Calculated properties

HSE06 predicts that PbHf6O13 (P-1) has a calculated band gap E_g of 3.95 eV.
r²SCAN+rVV10 gives the (010) surface of Na4TeO5 (P-1) an E_surf of 0.83 J/m^2.
the study of a defect in HSE06 (with r²SCAN's lattice and size correction) gives hydrogen in an interstitial position in MoO3 (R3c) a H_i donor depth below the CBM, calculated with the HSE06 hybrid functional of 0.93 eV, a HSE06 defect acceptor level above the VBM of 3.68 eV, a depth of the deepest CTL from the closest band edge (HSE06 hybrid functional) of 0.93 eV and a formation energy of interstitial H⁺ at the valence band maximum (HSE06, relative to H2 gas) of -2.76 eV.
r2SCAN gives a (1 1 1) slab of Co2Pt6B (Fm-3m) an E_vac − E_F of 5.44 eV.
r2SCAN predicts that YNi4Sn (F-43m) has a calculated band gap E_g of 0.00 eV.
r2SCAN gives helium in an interstitial position in Na2Zr7N10 (C2/m) a change in total magnetic moment of the cell on adding one He atom of 0.00 μB.
PBEsol predicts that Na2AgSbO4 (P2/c) has a volume per atom of 13.0 Å^3/atom.
r2SCAN gives a (10-10) slab of Y3Si2 (R-3) an E_surf of 1.20 J/m^2.
r2SCAN gives Ti4Ag2SiC2 (P63/mmc) a bulk modulus K of 140 GPa.
r2SCAN gives Sr11EuBi12Cu12S36 (Pm) an enthalpy of formation of -1.05 eV per atom.
r2SCAN gives the (10-13) surface of Ba2GaNbO6 (P63/mmc) an E_surf of 1.22 J/m^2.
r2SCAN gives ScPtGe (Pnma) a bulk modulus K of 148 GPa.
r²SCAN+rVV10 gives Sn(SO4)(SeO4) (P-3) a calculated E_g^dir of 3.28 eV.
r2SCAN predicts that the (102) surface of Li3Zn4NbS8 (P-4) (remark: may be polar) has an E_surf of 0.60 J/m^2.
r2SCAN gives a (1 2 0) slab of Sc5Pt2In4 (Pbam) an E_surf of 1.38 J/m^2.
r2SCAN predicts that a (0 0 1) slab of LaCuAl3 (C2/m) has an E_vac − E_F of 2.63 eV.
r²SCAN+U+rVV10 gives monoclinic CuO a volume per atom of 10.3 Å^3/atom. Experiment gives CuO (C2/c) a volume of 10.13 Å³/atom (diffraction).
r²SCAN+rVV10 gives Hf2PS2 (R-3m) a shear elastic modulus of 34 GPa and a Young's modulus of 84 GPa.
HSE06 predicts that CdI2-type SiS2 (P-3m1) has a calculated E_g^dir of 2.82 eV.
r2SCAN predicts that a (1 1 2) slab of Co2NiSi (I-4m2) (slab: large) has a meta-GGA (r2SCAN) adsorption energy for *H of -0.75 eV.
r²SCAN+rVV10 predicts that LiGaSe2 (Pna21) has a crystal density of 4.22 g/cc, an energy above the convex hull of competing phases of -73 meV/atom and a cohesive energy of 3.55 eV per atom. In the lab, LiGaSe2 (Pna21) shows a density of 4.24 g/cm³ (single crystal, calculated from X-ray cell).
PBEsol gives NiPbBi2 (Pnma) a bulk modulus K of 44 GPa.
BEEF-vdW gives Ba6Mg19Al4 (F-43m) a volume per atom of 28.6 Å^3/atom.
r2SCAN predicts that the (001) surface of ScZrPd (P4/nmm) has an E_vac − E_F of 3.54 eV.
r2SCAN predicts that CeGdN2 (R-3m) has a bulk modulus K of 141 GPa.
r2SCAN gives Sn5As6 (P-3m1) an enthalpy of formation of 0.06 eV per atom.
r²SCAN+rVV10 predicts that yuanjiangite (AuSn) has a magnetization M of 0.00 Bohr magnetons per atom.
HSE06 predicts that GaHf2TaO8 (Imm2) has a calculated E_g^dir of 4.48 eV and a calculated band gap including spin-orbit coupling of 4.47 eV.
r2SCAN gives Dy5Mo(BO3)6 (P-1) an enthalpy of formation of -3.15 eV per atom.
r2SCAN predicts that a (2 2 1) slab of Ti4Os5Ge (P21/m) has an E_surf of 2.91 J/m^2.
r²SCAN+U+rVV10 gives PbNi2Re2TeO14 (P3) a volume per atom of 13.7 Å^3/atom.
r2SCAN predicts that Y3SbO7 (Cmcm) has an enthalpy of formation of -3.25 eV per atom.